1. Cu3Ni3In2Sb2 (Pmm2, orthorhombic): LDA ΔE_f 0.04 eV atom⁻¹
2. ZrPdSi2 (Pmn21, orthorhombic): PBEsol ΔE_f -0.74 eV atom⁻¹
3. YScAlN3 (Imm2, orthorhombic): PBEsol0 calculated energy gap 2.21 eV
4. orthorhombic PtSi (Pnma, orthorhombic), -2.4% biaxial strain parallel to (001): PBE a-axis length 5.523 angstrom, unit-cell edge length b 3.538 angstrom, unit cell dimension c 6.141 angstrom, crystallographic density D_x 12.35 g cm⁻³, average nearest-neighbor distance ⟨d_NN⟩ 2.428 angstrom, minimum first-shell distance around Si 2.428 angstrom; vs lab value: PtSi (oP8, Pnma): a = 5.93 Å (on the paper's own axes); unstrained PtSi (MnP type, Pnma): density 12.394 g/cm³ (X-ray density)
5. YLuTa2O8 (C2, monoclinic): MACE-MPA-0 (machine-learned potential) (remark: without LO-TO splitting) highest phonon wavenumber at q = 0 (without LO–TO splitting) 789 cm-1
6. Ba3In2O6 (I4/mmm, tetragonal): r2SCAN cell volume per atom 17.4 Å³/atom; vs lab value: volume 17.33 Å³/atom (diffraction)
7. Bi2Te (P-3m1, trigonal): PBE calculated energy gap 0.00 eV
8. cubic perovskite BiAlO3 (Pm-3m, cubic), at 2.5 GPa: PBE cell volume per atom 10.8 Å³/atom